Calculated properties

According to SevenNet-l3i5 (machine-learned potential), Hf2Zr3N4 (P-3m1, #164) has a formation energy from the elements of -1.62 eV atom⁻¹.
At the HSE06 level, Hf3Pd2Al3 (P-62m, #189) shows a formation energy from the elements of -0.62 eV atom⁻¹.
At the revTPSS level, Y2Cr2Si3 (C2/m, #12) (remark: doubtful: it includes the strain energy of another functional's geometry) shows a formation energy from the elements of -0.29 eV atom⁻¹.
At the r2SCAN level, Ag4SiGeSe2Te4 (Cm, #8) shows a formation energy from the elements of -0.14 eV atom⁻¹.
At the r2SCAN level, BaSi7P10 (P1, #1) shows a formation energy from the elements of -0.37 eV atom⁻¹.
At the SevenNet-l3i5 (machine-learned potential) level, Ta5Al2C3 (R-3m, #166) shows a formation energy from the elements of -0.59 eV atom⁻¹.
According to PBEsol, HfTa2Fe3 (P4/mmm, #123) has a formation energy from the elements of -0.25 eV atom⁻¹.
In experiments on Cu2GeSe3 (Cc), the formation enthalpy is -173.9 kJ/mol (powder, 298 K, EMF with a solid Cu+ electrolyte). At the PBEsol level, Cu2GeSe3 (Cc, #9) shows a formation energy from the elements of -0.23 eV atom⁻¹.
At the MACE-MPA-0+D3(BJ) (machine-learned potential) level, AgGaSeSO8 (C2/m, #12) (ordered C2/m structure with 100% unlike-atom pairs) shows a formation energy from the elements of -1.25 eV atom⁻¹.
According to r2SCAN, C2H7N3S2 (P-1, #2) (remark: doubtful: it includes the strain energy of another functional's geometry) has a formation energy from the elements of 0.00 eV atom⁻¹.
According to MACE-MPA-0 (machine-learned potential), Au6Mn5 (Immm, #71) (remark: not the ground state) has a formation energy from the elements of -0.01 eV atom⁻¹.
At the MS2 level, TiPt4Al3 (P4/mmm, #123) shows a formation energy from the elements of -0.97 eV atom⁻¹.